| Crystal | Space group | System | Method | Result | experiment |
|---|---|---|---|---|---|
| Cr3Co2Si | Fd-3m | - | GGA-PBE | magnetic moment 0.64 μB per atom | - |
| Fe4SnGe7 | Amm2 | - | GGA-PBEsol | density of states within about 0.4 eV of the Fermi level 0.552 states/eV per atom; spin polarisation near the Fermi level -29.16 %; largest spin moment on one atom 1.231 μB | - |
| rock-salt germanium carbide | Fm-3m, No. 225 | +1.5% biaxial strain in the (001) plane | LDA | lowest optical phonon at the zone centre (negative if imaginary) -63.12 cm⁻¹ | - |
| defect chalcopyrite mercury gallium selenide | - | -3% biaxial strain in the (110) plane, other dimensions held | PBE+D3(BJ) | hole mass (harmonic mean over directions) 0.228 m_e | - |
| PdSnSb2 | R3m, No. 160 | +1.5% shear strain between [11-20] and [1-100] | GGA-PBEsol | density of states within about 0.2 eV of the Fermi level 0.406 states/eV per atom; mean Fermi velocity 7.068 10⁵ m/s; energy relative to the unstrained cell 0.182 meV/atom; shear stress 0.135 GPa | - |
| Ba3HfSn2O9 | P4/mmm, No. 123 | -3% biaxial strain in the (001) plane, other dimensions held | HSE06@PBE | calculated band gap 3.85 eV | - |
| copper aluminum oxide | P3m1, No. 156 | - | HSEsol | calculated band gap 0.00 eV | - |
| CaFe2Mn2O8 | C2/m, No. 12 | - | PBE+U | largest spin moment on one atom 4.270 μB | - |
| ordered WSi0.5Ge1.5 | Amm2, No. 38 | - | GGA-PBE | volume 15.0 Å³ per atom | - |
| Ba2BiNbO6 | P4/mmm, No. 123 | - | WC | density of states within about 0.2 eV of the Fermi level 0.127 states/eV per atom | - |
| MgZn3O4 | Pmm2 | -1.5% biaxial strain in the (001) plane | HSE06@PBE | calculated smallest direct gap 2.887 eV | Mg0.25Zn0.75O (alloy, wurtzite, P63mc): band gap = 3.8 eV (film, 300 K, optical absorption) |
| Sb | P63/mmc | - | r²SCAN | volume 27.1 Å³ per atom | volume = 25.11 Å³/atom (diffraction) |